{"compound": "WCrCoIr", "space_group": "Pmmm, No. 47", "method": "DFT (r2SCAN)", "shear modulus μ [GPa]": 134, "modulus of elasticity [GPa]": 335, "Poisson's ratio": 0.25, "mass per unit volume [g cm⁻³]": 15.4, "bulk modulus [GPa]": 220, "universal elastic anisotropy (A_U)": 1.0}
{"compound": "NiMnS₃", "space_group": "R3̄, No. 148", "method": "DFT (r2SCAN)", "shear modulus μ [GPa]": 60.6, "modulus of elasticity [GPa]": 149, "Poisson's ratio": 0.23, "mass per unit volume [g cm⁻³]": 4.41, "bulk modulus [GPa]": 92.1, "universal elastic anisotropy (A_U)": 0.13}
{"compound": "Cu₅Sn₂Te₇", "space_group": "C2, No. 5", "method": "r²SCAN+rVV10", "shear modulus μ [GPa]": 21.0, "modulus of elasticity [GPa]": 56.2, "Poisson's ratio": 0.34, "mass per unit volume [g cm⁻³]": 6.23, "bulk modulus [GPa]": 57.0, "universal elastic anisotropy (A_U)": 0.73}
{"compound": "Sc₅Ga₂As", "space_group": "Amm2, No. 38", "method": "DFT (r2SCAN)", "shear modulus μ [GPa]": 63.9, "modulus of elasticity [GPa]": 153, "Poisson's ratio": 0.19, "mass per unit volume [g cm⁻³]": 4.46, "bulk modulus [GPa]": 82.1, "universal elastic anisotropy (A_U)": 0.13}
{"compound": "Ba₃WN₄", "space_group": "Pbca, No. 61", "method": "DFT (r2SCAN)", "shear modulus μ [GPa]": 21.3, "modulus of elasticity [GPa]": 55.8, "Poisson's ratio": 0.31, "mass per unit volume [g cm⁻³]": 6.24, "bulk modulus [GPa]": 47.3, "universal elastic anisotropy (A_U)": 0.65}
{"compound": "NbCrSi", "space_group": "P6̄2m, No. 189", "method": "DFT (r2SCAN)", "shear modulus μ [GPa]": 113, "modulus of elasticity [GPa]": 279, "Poisson's ratio": 0.23, "mass per unit volume [g cm⁻³]": 6.53, "bulk modulus [GPa]": 174, "universal elastic anisotropy (A_U)": 0.13, "experiment": "density 6.6 g/cm³ (Fe2P type, direct density measurement)"}
{"compound": "Ba3Cr(BO3)3", "space_group": "R-3", "method": "r²SCAN+U", "shear modulus μ [GPa]": 46.3, "modulus of elasticity [GPa]": 119, "Poisson's ratio": 0.29, "mass per unit volume [g cm⁻³]": 5.05, "bulk modulus [GPa]": 93.1, "universal elastic anisotropy (A_U)": 0.38}
{"compound": "NbP₂S₆", "space_group": "P1, No. 1", "method": "r²SCAN+rVV10", "shear modulus μ [GPa]": 16.1, "modulus of elasticity [GPa]": 39.4, "Poisson's ratio": 0.22, "mass per unit volume [g cm⁻³]": 2.88, "bulk modulus [GPa]": 20.3, "universal elastic anisotropy (A_U)": 2.4}
{"compound": "Sc5Pt4Au", "space_group": "P4/mmm", "method": "DFT (r2SCAN)", "shear modulus μ [GPa]": 42.1, "modulus of elasticity [GPa]": 115, "Poisson's ratio": 0.37, "mass per unit volume [g cm⁻³]": 11.1, "bulk modulus [GPa]": 143, "universal elastic anisotropy (A_U)": 0.36}
{"compound": "CrSiSe3", "space_group": "R-3", "method": "r²SCAN+rVV10", "shear modulus μ [GPa]": 22.3, "modulus of elasticity [GPa]": 55.9, "Poisson's ratio": 0.25, "mass per unit volume [g cm⁻³]": 4.78, "bulk modulus [GPa]": 28.8, "universal elastic anisotropy (A_U)": 5.7}
{"compound": "Mg2P2Se6", "space_group": "R-3", "method": "r²SCAN+rVV10", "shear modulus μ [GPa]": 18.4, "modulus of elasticity [GPa]": 45.2, "Poisson's ratio": 0.23, "mass per unit volume [g cm⁻³]": 4.06, "bulk modulus [GPa]": 22.7, "universal elastic anisotropy (A_U)": 3.6}
{"compound": "LaBiSe", "space_group": "I4/mmm", "method": "r²SCAN+rVV10", "shear modulus μ [GPa]": 39.5, "modulus of elasticity [GPa]": 98.5, "Poisson's ratio": 0.25, "mass per unit volume [g cm⁻³]": 8.05, "bulk modulus [GPa]": 63.7, "universal elastic anisotropy (A_U)": 0.68}
{"compound": "HgF2", "space_group": "Fm-3m", "method": "DFT (r2SCAN)", "shear modulus μ [GPa]": 18.5, "modulus of elasticity [GPa]": 52.5, "Poisson's ratio": 0.42, "mass per unit volume [g cm⁻³]": 9.28, "bulk modulus [GPa]": 105, "universal elastic anisotropy (A_U)": 2.5, "experiment": "bulk modulus 94.4 GPa (powder, high-pressure X-ray diffraction)"}
{"compound": "Ti₃NbC₂", "space_group": "R3̄m, No. 166", "method": "DFT (r2SCAN)", "shear modulus μ [GPa]": 41.3, "modulus of elasticity [GPa]": 114, "Poisson's ratio": 0.38, "mass per unit volume [g cm⁻³]": 5.36, "bulk modulus [GPa]": 158, "universal elastic anisotropy (A_U)": 37}
{"compound": "Pd₉AuSb₂", "space_group": "P4/mmm, No. 123", "method": "DFT (r2SCAN)", "shear modulus μ [GPa]": 46.6, "modulus of elasticity [GPa]": 128, "Poisson's ratio": 0.37, "mass per unit volume [g cm⁻³]": 12.1, "bulk modulus [GPa]": 165, "universal elastic anisotropy (A_U)": 0.77}
{"compound": "Zr₄GeP", "space_group": "P4/mcc, No. 124", "method": "DFT (r2SCAN)", "shear modulus μ [GPa]": 95.9, "modulus of elasticity [GPa]": 232, "Poisson's ratio": 0.21, "mass per unit volume [g cm⁻³]": 6.74, "bulk modulus [GPa]": 134, "universal elastic anisotropy (A_U)": 0.10}